Computed values

| crystal | space group | system | theory | atomic volume [Å³/atom] | expt. |
|---|---|---|---|---|---|
| ordered Sn₀.₂₅Ge₀.₇₅ | P-4m2 | under biaxial strain of +2% in the (100) plane | r²SCAN | 26.6 | - |
| Hf₂ZrAl | Pmm2 | under biaxial strain of +0.8% in the (010) plane | GGA-PBE | 21.4 | - |
| Ga₄NAs₃ | I-42m | - | GFN1-xTB (tight binding) | 20.6 | - |
| ordered Ba₀.₅Sr₀.₅TiO₃ | Fm-3m | under biaxial strain of -1.2% in the (001) plane | MACE-MPA-0 (machine-learned potential) | 12.5 | - |
| B2 ZnAu | Pm-3m | - | GGA-PBEsol | 15.4 | volume = 15.48 Å³/atom (diffraction) |
| ordered Ga₀.₂₅Al₀.₇₅N | Pm | ordered, space group Pm, 42% unlike pairs | PET-MAD-S 1.6 (machine-learned potential) | 10.7 | - |
| ordered SrHf₀.₅Ti₀.₅O₃ | Amm2 | under biaxial strain of -2% in the (001) plane | GGA-PBE | 13.1 | - |
| ordered Na₀.₅Li₀.₅TaO₃ | R3 | - | GGA-PBEsol | 11.4 | - |
| Pb₂AsTaO₆ | Pmm2 | - | rev-vdW-DF2 | 14.6 | - |
| Sr2ZrSnO6 | Amm2 | at 2 GPa | rigid-ion Morse (force field) | 13.8 | - |
| ScYAl₂O₆ | P-3m1 | under 10 GPa | LDA | 10.2 | - |
| WZ gallium arsenide | - | under biaxial strain of +1% in the (10-10) plane | Tersoff (force field) | 22.9 | unstrained GaAs (F-43m): volume = 22.59 Å³/atom (diffraction) |
| MgGeN2 | R3m | +0.75% biaxial strain in the (0001) plane | GGA-PBEsol | 12.1 | - |
| BiGaO₃ | R-3c | - | GGA-PBE | 12.1 | - |
| ordered W₀.₅Mo₀.₅SSe | P3m1 | under 0.5 GPa | GFN1-xTB (tight binding) | 18.0 | - |
| double perovskite LiBa₂ReO₆ | - | - | GGA-PBEsol | 13.1 | - |
| MnCo2 | P-3m1 | - | LDA | 9.8 | - |
| dimolybdenum nitride | I4₁/amd | under biaxial strain of +2% in the (001) plane | r²SCAN | 12.2 | unstrained Mo2N (I41/amd): volume = 11.76 Å³/atom (diffraction) |
| matlockite (PbFCl) | P4/nmm | -3% biaxial strain in the (100) plane | r²SCAN | 19.8 | unstrained PbFCl (P4/nmm): volume = 20.32 Å³/atom (diffraction) |
| ordered NiCl₁.₅Br₀.₅ | C2/m | - | rev-vdW-DF2 | 20.5 | - |
| lithium tantalate | C2/c | under biaxial strain of -1% in the (100) plane | MACE-MPA-0 (machine-learned potential) | 12.3 | unstrained LiTaO3 (R3c): volume = 10.56 Å³/atom (diffraction) |
| NdCo6Si5Sb | P-6m2 | - | GGA-PBE | 13.4 | - |
| ordered W₀.₇₅Mo₀.₂₅S₀.₅Te₁.₅ | Pm | ε_[100] = -2.4%, uniaxial | rev-vdW-DF2 | 24.1 | - |
| TaN | I41md | -0.5% biaxial strain in the (110) plane | PET-OMat-S (machine-learned potential) | 10.9 | unstrained TaN (P6/mmm): volume = 11.28 Å³/atom (diffraction) |